DFT results

crystal & space group & system & observed & method & remark & cell volume per atom [Å³ per atom] \\
\hline
triclinic HfSe2BrCl & P1, #1 & - & - & HSE06+D3(BJ) & - & 25.2 \\
trigonal In2NAs & P3m1, #156 & - & - & DFT (LDA) & - & 20.9 \\
triclinic Mn2WCo3Pt3Ni3 & P-1, #2 & - & - & DFT-PBEsol & - & 12.3 \\
TiRuRhMg & F-43m & - & - & PET-MAD-S 1.6 (machine-learned potential) & - & 14.5 \\
MgIn3 & Pm-3m & - & - & HISS+SOC & - & 24.2 \\
EuZn3In & I4mm & - & - & DFT-r2SCAN & - & 21.1 \\
cubic Zn6ZrO8 & Fm-3m, #225 & - & - & DFT-PBEsol & - & 10.7 \\
tetragonal MgHgSi2As4 & I-4, #82 & - & - & r2SCAN+D3(BJ) & - & 23.3 \\
orthorhombic BaYAgTe3 & Cmcm, #63 & - & volume 31.42 Å³/atom (diffraction) & PET-OMAD-S+D3(BJ) (machine-learned potential) & - & 29.3 \\
orthorhombic InGaTeS2 & Cmc21, #36 & - & - & HSE06+D3(BJ) & - & 24.2 \\
trigonal Sn6STe5 & P-3m1, #164 & at p = 4 GPa & - & PET-OMat-S (machine-learned potential) & - & 28.9 \\
cubic Ba4Po3Te & Pm-3m, #221 & - & - & optPBE-vdW & - & 46.2 \\
2H-SnS2 & P-3m1, #164 & - & - & CHGNet 0.3.0+D3(BJ) (machine-learned potential) & - & 22.5 \\
Pt2SSe & P-4m2 & -3% uniaxial strain along [110] & - & DFT-r2SCAN & - & 20.0 \\
Hf5Pd & P4/mmm & - & - & BLYP & - & 21.6 \\
orthorhombic Sc2AgGa3 & Pmm2, #25 & at p = 16 GPa & - & DFT-PBEsol & - & 15.4 \\
BaSr5Se2Te4 & C2/m & - & - & DFT-r2SCAN & - & 36.4 \\
monoclinic Mg3VO4 & P2/c, #13 & -2.4% (100) biaxial strain & - & DFT-HSE06 & - & 9.1 \\
monoclinic HfO2 & - & - & volume 11.53 Å³/atom (diffraction) & r2SCAN+rVV10 & - & 11.4 \\
tetragonal WPtCu & P4/nmm, #129 & -2% (110) biaxial strain & - & MACE-MPA-0 (machine-learned potential) & - & 14.4 \\
trigonal Hg3Cd3SeTe5 & P3m1, #156 & - & - & PBEsol+D3 & - & 31.7 \\
monoclinic In3GaTe2SeS & Cm, #8 & - & - & PET-OMat-S+D3(BJ) (machine-learned potential) & - & 30.8 \\
LiNbO3-type LiTaO3 & - & at p = 15 GPa & LiTaO3 (R3c) at ambient pressure: volume 10.57 Å³/atom (293 K, diffraction) & PET-OMat-S (machine-learned potential) & - & 9.8 \\
CdSiN2 & I-42d & at 15 GPa & - & DFT-r2SCAN & - & 11.0 \\
tetragonal IrAgCu2 & P4/mmm, #123 & - & - & DFT (LDA) & - & 13.0 \\
rhombohedral AuSn2 & R-3m, #166 & - & AuSn2 (Pbca): volume 23.88 Å³/atom (diffraction) & DFT-PBEsol & - & 24.8 \\
hexagonal Mg2W3O8 & P63mc, #186 & - & - & HISS & doubtful: the cells may differ in a second way, such as a distortion that only some of them made, so their differences needn't come from the stated change & 11.4 \\
rhombohedral Cd4HgS4Se & R3m, #160 & - & - & DFT-PBEsol & - & 25.5 \\
rhombohedral Zn2Si & R-3m, #166 & - & - & optB88-vdW & - & 16.6 \\
orthorhombic InTe & Pnnm, #58 & - & InTe (Fm-3m): volume 29.22 Å³/atom (diffraction) & PET-MAD-S 1.6 (machine-learned potential) & doubtful: it relaxed to a cell whose proportions differ from the given one's by over 8% & 32.8 \\
trigonal Cs2CoS2F & P-3m1, #164 & ε_[0001] = +2.25%, uniaxial & - & DFT-r2SCAN & - & 22.4 \\
trigonal Ca2Ga2S5 & P-3m1, #164 & - & - & r2SCAN+D3(BJ) & - & 22.4 \\